Simulation summary

With PET-OMat-S (machine-learned potential), we obtain for Co3Pd2Ni2 [No. 160] ((0001) plane strained biaxially by -0.8%) an average volume per atom of 12.2 A^3/atom.

Calculations on Ir2PtPdSi4 [Pm] (-2.4% biaxial strain in the (001) plane) with PET-MAD-S 1.6 (machine-learned potential) yield an average volume per atom of 14.1 A^3/atom.

Calculations on Hg2ZnTe3 [No. 119] with PBEsol yield an average volume per atom of 32.3 A^3/atom.

Calculations on Co2FeAl [No. 123] with EAM (force field) yield an average volume per atom of 12.2 A^3/atom.

With r2SCAN, we obtain for Ta4VN5 [No. 187] an average volume per atom of 10.4 A^3/atom.

Calculations on CdHgCl2Br2 [No. 11] (uniaxial strain ∥ [010]: +1.6%) with PET-OMat-S+D3(BJ) (machine-learned potential) (remark: doubtful: this method may have relaxed the cell to another structure than the given one) yield an average volume per atom of 28.8 A^3/atom.

With PET-OMat-S (machine-learned potential), we obtain for Co2WMoO8 [No. 3] (uniaxial strain ∥ [100]: -1.2%) an average volume per atom of 11.2 A^3/atom.

Calculations on HfZr2TiO8 [Pmm2] (at 12 GPa) with CHGNet 0.3.0 (machine-learned potential) yield an average volume per atom of 10.3 A^3/atom.

Calculations on ErTlSe2 [No. 166] with PBEsol yield an average volume per atom of 27.3 A^3/atom.

Calculations on antiperovskite Sc3InN [No. 221] with PBE yield an average volume per atom of 17.9 A^3/atom. As measured, it has a volume of 17.60 Å³/atom (diffraction).

Calculations on MgLiSn [No. 216] (uniaxial strain ∥ [111]: +1%) with LDA yield an average volume per atom of 21.1 A^3/atom.

With vdW-DF-C09, we obtain for MgFe2O4 [Cmcm] an average volume per atom of 9.4 A^3/atom. Experimentally, MgFe2O4 (P4122) has a volume of 9.98 Å³/atom (diffraction).